crystal & space group & case & functional & remark & result & measured \\
\hline
wurtzite CdO & P63mc & - & PBEsol & - & atomic volume 16.3 Å³ per atom & CdO (Fm-3m): volume 12.94 Å³/atom (diffraction) \\
ordered Mg₀.₅Zn₀.₅O & P3m1, trigonal & under uniaxial strain of +3% in the [112̄0] direction & PBEsol & - & atomic volume 11.9 Å³ per atom & - \\
NiB & P63/mmc & - & RPBE & - & calculated bandgap 0.00 eV & NiB (Cmcm): band gap 0 eV (metallic, no gap) \\
Pb2BiNbO6 & Pmm2 & on the lattice of Ba2BiNbO6 & PBEsol & doubtful & reciprocal of the direction-averaged inverse hole effective mass 1.375 m_0 & - \\